r2SCAN+rVV10 predicts that In2AuNi3 (space group #191) (remark: doubtful: it includes the strain energy of another functional's geometry) has a ΔEf of -0.04 eV per atom. DFT-PBEsol gives LaZrN2 (space group R-3m) a ΔEf of -1.73 eV per atom. TPSS gives NbTa2TiO8 (space group #21) a density of electronic states g(E) within roughly 0.4 eV on either side of the Fermi level of 0.384 states/eV per atom. r2SCAN-L predicts that Mn16PbGe (space group C2/m) (remark: doubtful: it includes the strain energy of another functional's geometry) has a ΔEf of 0.25 eV per atom. GLLB-SC gives Sb4S2TeSeCl4 (space group #8) a calculated minimum direct band gap of 2.475 eV. DFT-PBEsol predicts that MgSrSi4 (space group #191) has a compression modulus of 58 GPa. r2SCAN+rVV10 predicts that VZrSnTe6 (space group #8) has a ρ of 6.362 g/cc, a mean distance to the closest neighbouring atom of 2.813 angstrom, an a-axis length of 14.81 angstrom, a length of lattice vector b of 3.948 angstrom, a lattice constant c of 9.463 angstrom and a conventional unit cell angle β of 104.5 deg. DFT (r2SCAN) predicts that SnCu2S2Te (space group #44) has an atomic volume of 22.6 A^3/atom. rVV10 gives C4H9NO4Se (space group Pc) (+1.6% biaxial strain in the (001) plane) a mh* (harmonic average over directions) of 2.417 m0, a total energy per atom referenced to zero strain of 0.349 meV/atom and a mean biaxial stress (tension positive) of 0.379 GPa. PBEsol+SOC predicts that TiMnSe4 (space group C2/m) has a calculated band gap of 0.00 eV. WC gives Zn2Mg (space group #15) an atomic volume of 15.7 A^3/atom. Experimentally, Zn2Mg (P63/mmc) has a volume of 16.23 Å³/atom (diffraction). WC gives Al3PdPt2Hf3 (space group #189) a calculated band gap of 0.00 eV. vdW-DF-cx predicts that ZnTiLa2As2O2 (space group #115) has a calculated band gap of 0.00 eV. DFT (LDA) predicts that Ti3HfBe8 (space group #69) has a density of electronic states g(E) within roughly 0.4 eV on either side of the Fermi level of 0.643 states/eV per atom. PET-OMat-S (machine-learned potential) gives Rb2GeBr2I2 (space group I4/mmm) (-2% biaxial strain in the (001) plane) an atomic volume of 40.2 A^3/atom. DFT (r2SCAN) predicts that Al2CuIr2MnZr2 (space group #42) (+0.75% biaxial strain in the (100) plane) has an a-axis length of 8.659 angstrom, a length of lattice vector b of 8.861 angstrom, a lattice constant c of 12.76 angstrom, a ρ of 10.03 g/cc, a mean distance to the closest neighbouring atom of 2.654 angstrom and a distance from iridium to the closest atom in its first coordination shell of 2.657 angstrom. TASK predicts that C12H24N2Te2 (space group P-1) has an electron band mass of 2.85 m0. DFT (r2SCAN) gives KRb3Li4Te4 (space group I4mm) (-1% biaxial strain in the (001) plane) an atomic volume of 31.7 A^3/atom. DFT-PBEsol predicts that Na3Ba2Se2Te2 (space group #139) has a ΔEf of -1.07 eV per atom. r2SCAN+rVV10 gives 1T-TiTe2 (space group P-3m1) (+1% uniaxial strain along [11-20], other dimensions held) a density of electronic states g(E) within roughly 0.2 eV on either side of the Fermi level of 0.418 states/eV per atom and an average vF of 3.970 10⁵ m/s. PET-MAD-S 1.6 (machine-learned potential) predicts that AlIn3N2As2 (space group #8) has a ΔEf of -0.18 eV per atom. DFT (r2SCAN) predicts that In5Ni2Zr (space group #139) has a density of electronic states g(E) within roughly 0.2 eV on either side of the Fermi level of 0.359 states/eV per atom. SCAN predicts that Al3Ru3NbTi (space group #25) has a density of electronic states g(E) within roughly 0.2 eV on either side of the Fermi level of 0.686 states/eV per atom. DFT-PBEsol predicts that Cu3AuPd (space group #15) has a density of electronic states g(E) within roughly 0.2 eV on either side of the Fermi level of 0.310 states/eV per atom, a Voigt–Reuss–Hill shear modulus of 51.64 GPa, a modulus of elasticity (Hill average) of 141.2 GPa, a VRH Poisson's ratio of 0.367, a polycrystalline longitudinal elastic wave velocity vl of 4.447 km/s and a vt (polycrystal) of 2.036 km/s.